First-principles data

At the LDA level, a two-dimensional (2D) nanosheet of AlNbTe4 shows a DOS near EF (about ±0.4 eV) of 0.429 states/eV per atom.

At the SCAN level, AlB5O in C2/m (remark: doubtful: it includes the strain energy of another functional's geometry) shows an alloy formation enthalpy from the R-3m parent compounds B6O and Al6O of 156.6 meV/atom.

According to PET-OMat-S (machine-learned potential), a neutral Ga-on-As antisite in Ga2AsSb in P3m1 (36-atom cell, from the pure elements) has a formation energy E_f of 1.32 eV.

At the PBE+D3(BJ) level, WMoS2Se2 in P-6m2, No. 187 (under +1.5% of biaxial strain in the (0001) plane (on the ordered crystal's own axes)) shows a unit-cell edge length a of 3.262 Å and a length of lattice vector c of 12.35 Å.

At the optB88-vdW level, neutral v_C (next to 6 Ta) in Ta2NbC3 in P-3m1, No. 164 (24-atom cell) shows a DOS near EF (about ±0.4 eV) of 0.369 states/eV per atom.

At the PBEsol level, Na3TaNb2O9 in Amm2, No. 38 (remark: doubtful) shows a reciprocal of the direction-averaged inverse hole effective mass of 1.662 m₀.

At the SevenNet-0 (machine-learned potential) level, NaYBi in I4/mmm, No. 139 (remark: without LO-TO splitting) shows a maximum zone-center phonon frequency (no LO-TO splitting) of 140 cm⁻¹.

According to PBE, K2NaNb3S9 in P3m1, No. 156 has a mass density of 3.084 g/cc, a ⟨dNN⟩ of 2.491 Å, a unit-cell edge length a of 6.907 Å, a length of lattice vector c of 8.711 Å, a mean separation ⟨d⟩ between potassium and its 12 closest neighbors of 3.492 Å and a mean separation ⟨d⟩ between sodium and its 12 closest neighbors of 3.494 Å.

At the HSE06@PBE level, SiGe2N4(010) in P2_1/m, No. 11 (7.6 Å film) shows a calculated energy band gap of 2.26 eV.

At the LDA level, the (0001) surface of Mo2P2O in R-3m (6.2 Å film) shows a ⟨dNN⟩ of 2.034 Å, a film thickness (nucleus to nucleus) of 4.637 Å and a minimum atomic pair distance r_min of 1.808 Å.

According to PET-OMat-S (machine-learned potential), Al2CO(11-20) in P-6m2, No. 187 (8.6 Å film) has a surface energy per unit area of 1.34 J/m2.

According to TPSS, Cr in Im-3m has a DOS near EF (about ±0.4 eV) of 0.767 states/eV per atom.

According to r2SCAN+D3(BJ), a two-dimensional (2D) nanosheet of BiSb3S3Te3 in Cm, No. 8 (1 layer) has a ⟨dNN⟩ of 2.790 Å, a distance between the outermost atomic planes of 7.027 Å, a unit-cell edge length a of 4.111 Å and a b-axis lattice constant of 7.148 Å.

At the vdW-DF-cx level, a two-dimensional (2D) nanosheet of ordered InSe0.5S0.5 in Cm, No. 8 (1 layer) shows a calculated energy band gap of 1.80 eV.

According to LDA, Y3Si2F in P-4m2, No. 115 has a DOS near EF (about ±0.4 eV) of 0.684 states/eV per atom.

According to PBE, the (11-20) surface of delafossite PdCoO2 in R-3m (8.6 Å film) has a work function φ of 4.70 eV. Experimentally, PdCoO2 (R-3m) has a work function of 7.8 eV (single crystal, (0001) face, scanning tunnelling microscopy).

At the HSE03 level, ordered Ga0.8Al0.2P(11-20) in R3m, No. 160 (5.8 Å film) shows a valence band maximum below the vacuum level of 5.81 eV.

According to PET-OMat-S (machine-learned potential), C38-type MnAlGe has a cell volume per atom of 14.9 A^3/atom. When it is measured, the volume is 15.15 Å³/atom (diffraction).

According to GFN1-xTB (tight binding), ordered InP0.25As0.75 in Pmm2, No. 25 has a bulk elastic modulus of 56 GPa.

According to PBEsol, a two-dimensional (2D) nanosheet of In3AlGa2S3Se3 (remark: doubtful) has an EA of 3.80 eV.

According to MACE-MPA-0+D3(BJ) (machine-learned potential), Cu2InAlO4 in Pnnm has a Hill shear modulus of 51.95 GPa, an E_Hill of 139.7 GPa, a ν (Hill average) of 0.344, a longitudinal wave velocity of the polycrystalline aggregate of 6.155 km/s, an isotropic aggregate VS of 3.001 km/s and a θD from the mean sound velocity of 438.7 K.

According to r2SCAN+D3(BJ), Bi_Se (site 3 of 5) in ordered PtSe1.25Te0.75 in P3m1, No. 156 (20% Bi) has a unit-cell edge length a of 3.910 Å, a length of lattice vector c of 20.45 Å, a ⟨d⟩ from the doped site to its 3 NNs of 2.726 Å and a volume change per atom of 1.648 %.

According to PBEsol, MgIn2(010) in C2/m, No. 12 (6.5 Å film) has a surface energy per unit area of 0.65 J/m2.

At the r2SCAN level, Mg4Zn3O7(100) in C2/m, No. 12 (9.5 Å film) shows an EA of 2.28 eV.

At the revPBE level, the (110) surface of Rb2NaCoF6 in Fm-3m (6.1 Å film) (remark: doubtful: the cell isn't fully relaxed) shows a highest spin magnetic moment among all atomic sites of 3.104 μB.

According to PBEsol, PbSbAsO6 in P312, No. 149 has a bulk elastic modulus of 113 GPa.

At the PBEsol level, RbNaTiF6(110) in F-43m, No. 216 (9.0 Å film) shows a valence band maximum below the vacuum level of 8.31 eV.

According to PBEsol, rhombohedral Bi(0001) in R-3m, No. 166 (11.6 Å film) has a work function φ of 4.27 eV. Experimentally, Bi (rhombohedral, R-3m) has a work function of 4.4 eV (photoelectric).

At the PBEsol level, a sheet of BiSbSe2Te shows a valence band maximum below the vacuum level of 5.61 eV.

According to PBE, Ba2LaAg3O7 in Pmmm, No. 47 has a DOS near EF (about ±0.4 eV) of 0.227 states/eV per atom.

According to PBEsol, a sheet of TiAsCl in P3m1 (2 layers) (remark: doubtful) has an EA of 4.59 eV.

According to MACE-MPA-0+D3(BJ) (machine-learned potential), Ba2Sn2HfZr3O12 in Cm, No. 8 has a Hill shear modulus of 67.50 GPa, an E_Hill of 175.0 GPa, a highest Gamma-point phonon wavenumber of the calculated cell of 766.8 cm⁻¹, an alloy formation enthalpy from the Pmm2 parent compounds BaSnZr2O6 and BaSnHf2O6 of 0.391 meV/atom, a ν (Hill average) of 0.296 and a longitudinal wave velocity of the polycrystalline aggregate of 6.028 km/s.